| Crystal | Symmetry | Case | Theory | Remark | Result | experiment |
|---|---|---|---|---|---|---|
| Ag$_{3}$SnSe$_{3}$ | R-3, No. 148 | point defect Ga$_{Sn}$, 1 in 4 | HSE06 | doubtful: the cells may differ in a second way, such as a distortion that only some of them made, so their differences needn't come from the stated change | density of states within about 0.4 eV of the Fermi level 0.158 states/eV per atom | - |
| YZrN2 | P4/mmm | - | HISS | - | density of states within about 0.4 eV of the Fermi level 0.191 states/eV per atom | - |
| ZrNi3Ge2 | P63/mmc | Hf substituting for Zr, 1 in 6 | r2SCAN+SOC | - | density of states within about 0.4 eV of the Fermi level 0.598 states/eV per atom | - |
| YIrZn | P31m, No. 157 | point defect Cu$_{Zn}$, 1 in 9 | PBEsol | - | density of states within about 0.4 eV of the Fermi level 0.448 states/eV per atom | - |
| D03 Fe$_{3}$Ge | - | - | LDA | - | density of states within about 0.4 eV of the Fermi level 0.937 states/eV per atom; spin polarisation near the Fermi level -0.72 %; largest spin moment on one atom 2.532 μB | Fe3Ge (Pm-3m): ordered moment = 2.2 μB (for Fe, by magnetisation measurements) |
| Pd$_{6}$Ge$_{2}$Sb | P31m, No. 157 | - | r2SCAN | - | density of states within about 0.4 eV of the Fermi level 0.222 states/eV per atom | - |
| ZrTa3Al2C2 | P3m1 | - | rev-vdW-DF2 | - | density of states within about 0.4 eV of the Fermi level 0.326 states/eV per atom | - |
| IrAl$_{3}$ | P6$_{3}$/mmc, No. 194 | point defect Co$_{Al}$ (11-fold site), 1.85% Co | r2SCAN | - | density of states within about 0.4 eV of the Fermi level 0.138 states/eV per atom | - |